Simulation summary

When TiBiSc2O6 (R32) (on the lattice of TiYSc2O6) is calculated with SCAN, the largest local spin magnetic moment μ_spin is 0.457 μB. When MoO2 (Fm-3m, No. 225) (at the lattice parameters of RhO2) is calculated with PBE, the largest local spin magnetic moment μ_spin is 2.259 μB. We ran PBE+U on Sr2LaFe4O8 (Cmmm) and found that its largest local spin magnetic moment μ_spin is 4.060 μB. We ran HSE06 on Bi2CoO6Ti (Fm-3m, No. 225) (remark: doubtful: a missing or small moment may come from starting with too little spin, or none) and found that its largest local spin magnetic moment μ_spin is 0.265 μB. We ran PBE on Mn2NiO6Sn (R3, No. 146) (+3% (0001) biaxial strain, out-of-plane dimension fixed) and found that its largest local spin magnetic moment μ_spin is 4.043 μB and its average of the two in-plane principal stresses (tension taken as positive) is 10.76 GPa. We ran HSE06 on a freestanding sheet of Bi2MnS4 and found that its largest local spin magnetic moment μ_spin is 4.507 μB. When Mn4MoTa (P63/mmc, No. 194) is calculated with PBE, the largest local spin magnetic moment μ_spin is 0.460 μB. We ran HSE06+D3(BJ)-ATM on O4TiV (Pmn21, No. 31) and found that its largest local spin magnetic moment μ_spin is 0.818 μB. We ran PBE on ordered MnS0.5Se0.5 (R-3m, No. 166) (collinear AFM, moments changing sign from one (0001) plane to the next) and found that its largest local spin magnetic moment μ_spin is 4.072 μB and its energy referenced to the solution from a ferromagnetic initial guess is -136.2 meV per Mn atom. We ran PBE+U on LaMn2NbO6 (Pc, No. 7) and found that its largest local spin magnetic moment μ_spin is 4.630 μB. When corundum-type Cr2O3 is calculated with PBEsol, the largest local spin magnetic moment μ_spin is 2.109 μB. Experiment gives it an ordered moment of 2.76 μB (corundum, for Cr). When CsMo2O8V (P-3m1, No. 164) (under an applied pressure of 8 GPa) is calculated with PBE+U, the largest local spin magnetic moment μ_spin is 1.667 μB. When Sr2SnRuO6 (I4/m) is calculated with r2SCAN, the largest local spin magnetic moment μ_spin is 1.510 μB. When Ga4Mn (Im-3m, No. 229) (ε_[111] = +1.5%, uniaxial) is calculated with PBE, the largest local spin magnetic moment μ_spin is 1.238 μB, the total energy per atom referenced to zero strain is 1.708 meV per atom and the uniaxial stress (tension positive) is 2.137 GPa. Measurements on Ga4Mn (Im-3m) find an ordered moment of 0.8 μB (for Mn, at 1.5 K, by neutron powder diffraction, on a polycrystal). When MgTi2O4 (Fd-3m) (-1% biaxial strain in the (001) plane) is calculated with HSEsol, the largest local spin magnetic moment μ_spin is 0.874 μB. When CaF6MnNa (C2/c, No. 15) is calculated with PBE+U, the largest local spin magnetic moment μ_spin is 3.820 μB. When AlCl2CrO2 (Pmm2, No. 25) (ε_[010] = +3%, uniaxial) is calculated with rev-vdW-DF2, the largest local spin magnetic moment μ_spin is 2.815 μB, the total energy per atom referenced to zero strain is 8.234 meV per atom and the uniaxial stress (tension positive) is 5.701 GPa. We ran PBE on V4AlTe8 (F-43m) and found that its largest local spin magnetic moment μ_spin is 1.743 μB. We ran PBEsol on MnP-type AsFe (Pnma, No. 62) (+3% (001) biaxial strain, out-of-plane dimension fixed) and found that its largest local spin magnetic moment μ_spin is 1.172 μB and its average of the two in-plane principal stresses (tension taken as positive) is 9.905 GPa. Experiment gives unstrained AsFe (MnP type, Pnma) an ordered moment of 0.5 μB (for Fe, double-helical magnetic order). We ran PBE on CMo4Ni2 (Fd-3m, No. 227) and found that its largest local spin magnetic moment μ_spin is 0.000 μB. We ran PBE on Co4Fe2InSi (R-3m, No. 166) (ε_biax = +3% in the (0001) plane) and found that its largest local spin magnetic moment μ_spin is 2.896 μB, its total energy per atom referenced to zero strain is 19.85 meV per atom and its average of the two in-plane principal stresses (tension taken as positive) is 9.083 GPa. We ran PBE+U on Co6EuGa6 (P6/mmm, No. 191) and found that its largest local spin magnetic moment μ_spin is 6.700 μB. We ran r2SCAN on F8K2MnV (P2/c, No. 13) and found that its largest local spin magnetic moment μ_spin is 3.830 μB. When F12Fe5Li (Cmmm, No. 65) is calculated with PBE+U, the largest local spin magnetic moment μ_spin is 4.150 μB. We ran r2SCAN on O4TaTi (P-421m, No. 113) (ε_biax = -1.5% in the (001) plane) and found that its largest local spin magnetic moment μ_spin is 0.808 μB, its total energy per atom referenced to zero strain is 6.203 meV per atom and its average of the two in-plane principal stresses (tension taken as positive) is -5.662 GPa. We ran LDA on O8Ti3V (Cm, No. 8) (-3% (001) biaxial strain, out-of-plane dimension fixed) and found that its largest local spin magnetic moment μ_spin is 0.920 μB. We ran PBE+U on Eu4Au9Hg13 (P-6m2) and found that its largest local spin magnetic moment μ_spin is 6.740 μB. When double perovskite Ba2NiO6W (+6.75% shear deformation between [110] and [001]) is calculated with PBE+U, the largest local spin magnetic moment μ_spin is 1.725 μB. When unstrained Ba2NiO6W (perovskite, Fm-3m) is measured, the ordered moment is 2.3 μB (for Ni, neutron diffraction). When CrF3 (R-3c) (+1.2% biaxial strain in the (0001) plane) is calculated with PBE, the largest local spin magnetic moment μ_spin is 2.837 μB. As measured, unstrained CrF3 (R-3c) has an ordered moment of 3 μB (for Cr, 4.2 K). When Sr2NiMoO6 (I4/m) (+3% uniaxial strain along [100], other dimensions held) is calculated with PBEsol, the largest local spin magnetic moment μ_spin is 1.552 μB. Experiment gives Sr2NiMoO6 (I4/m) an ordered moment of 1.88 μB (for Ni, at 20 K, by neutron diffraction, on a powder). We ran PBE on Co3F3O4P (R3, No. 146) and found that its largest local spin magnetic moment μ_spin is 2.577 μB. When GeMnO3 (R3c, No. 161) (under an applied pressure of 5 GPa) is calculated with PBEsol (remark: not the ground state), the largest local spin magnetic moment μ_spin is 4.325 μB. In the lab, GeMnO3 (orthopyroxene (enstatite type), Pbca) at ambient pressure shows an ordered moment of 4.04 μB (for Mn, 4.2 K, second Mn sublattice, neutron diffraction).